DFT results

## A7 elemental antimony
GGA-PBE results
isotropic shear modulus: 23.7 GPa
isotropic Young's modulus: 57.8 GPa
isotropic Poisson's ratio: 0.218
elastic constant C11: 89.4 GPa
elastic constant C12: 22.9 GPa
elastic constant C13: 19.7 GPa
experiment: shear modulus = 19.6 GPa (A7), Young's modulus = 77.9 GPa (as-cast), Poisson's ratio = 0.33 (rhombohedral, polycrystal, derived from measured elastic moduli), C11 = 101 GPa (α-As type), C12 = 31.4 GPa (trigonal, single crystal, 298 K), C13 = 26.1 GPa (trigonal, single crystal, 298 K, adiabatic)

## layered perovskite SRO214
PBE+D3 results
isotropic shear modulus: 64.9 GPa
isotropic Young's modulus: 169 GPa
isotropic Poisson's ratio: 0.304
elastic constant C11: 243 GPa
elastic constant C12: 140 GPa
elastic constant C13: 72.1 GPa
experiment: shear modulus = 66.8 GPa (a Voigt average, at room temperature, from the elastic constants, on a single crystal), C11 = 232 GPa (single crystal, 300 K, resonant ultrasound spectroscopy), C12 = 128 GPa (single crystal, 4 K, pulse-echo ultrasound), C13 = 85 GPa (tetragonal layered perovskite, single crystal, 4 K, resonant ultrasound spectroscopy)

## rock-salt magnesium monoxide
optB88-vdW results
isotropic shear modulus: 126 GPa
isotropic Young's modulus: 298 GPa
isotropic Poisson's ratio: 0.182
elastic constant C11: 289 GPa
elastic constant C12: 90.4 GPa
elastic constant C13: 90.4 GPa
experiment: shear modulus = 131 GPa, Young's modulus = 300 GPa (298 K), Poisson's ratio = 0.184 (rock salt, 293 K, Hill average of single-crystal constants, resonance), C11 = 286 GPa (single crystal, 298 K, adiabatic), C12 = 95.3 GPa (periclase, single crystal, 298 K)

## cubic spinel zinc gallium oxide
rev-vdW-DF2 results
isotropic shear modulus: 79.4 GPa
isotropic Young's modulus: 207 GPa
isotropic Poisson's ratio: 0.304
elastic constant C11: 242 GPa
elastic constant C12: 143 GPa
elastic constant C13: 143 GPa
experiment: Young's modulus = 227 GPa (polycrystal)

## B2 TmZn
vdW-DF2 results
isotropic shear modulus: 27.1 GPa
isotropic Young's modulus: 70.4 GPa
isotropic Poisson's ratio: 0.296
elastic constant C11: 82.2 GPa
elastic constant C12: 45.4 GPa
elastic constant C13: 45.4 GPa
experiment: shear modulus = 38.1 GPa (single crystal, 300 K, Hill average of measured single-crystal elastic constants), Young's modulus = 97 GPa (single crystal, 300 K, Hill average of measured single-crystal elastic constants), Poisson's ratio = 0.27 (single crystal, 300 K, Hill average of measured single-crystal elastic constants), C11 = 103.03 GPa (300 K), C12 = 55.2 GPa (at 300 K)

## rutile zinc(II) fluoride
GGA-PBEsol results
isotropic shear modulus: 35.7 GPa
isotropic Young's modulus: 96.6 GPa
isotropic Poisson's ratio: 0.354
elastic constant C11: 125 GPa
elastic constant C12: 95.9 GPa
elastic constant C13: 93.7 GPa
experiment: shear modulus = 39.4 GPa, Poisson's ratio = 0.334 (rutile, 296 K, Hill average from single-crystal elastic constants, ultrasonic pulse), C11 = 125.5 GPa, C12 = 91.8 GPa, C13 = 83 GPa

## cubic sodium bromate in P213
rev-vdW-DF2 results
isotropic shear modulus: 18.9 GPa
isotropic Young's modulus: 47.3 GPa
isotropic Poisson's ratio: 0.249
elastic constant C11: 61.4 GPa
elastic constant C12: 16.5 GPa
elastic constant C13: 16.5 GPa
experiment: shear modulus = 16.68 GPa (cubic, single crystal, 298 K, Hill average of single-crystal constants, adiabatic, ultrasonic pulse), Poisson's ratio = 0.265 (cubic, single crystal, 298 K, Hill average of single-crystal constants, adiabatic, ultrasonic pulse), C11 = 63.5 GPa (77 K, ultrasonic pulse superposition), C12 = 17.6 GPa (single crystal)

## epsilon-iron monosilicide
BLYP results
isotropic shear modulus: 112 GPa
isotropic Young's modulus: 276 GPa
isotropic Poisson's ratio: 0.234
elastic constant C11: 287 GPa
elastic constant C12: 116 GPa
elastic constant C13: 116 GPa
experiment: shear modulus = 116.5 GPa (ultrasonic interferometry with synchrotron X-rays), Young's modulus = 310 GPa, C11 = 316.7 GPa (single crystal, 300 K), C12 = 112.9 GPa (single crystal, 292.8 K, ultrasonic pulse-echo)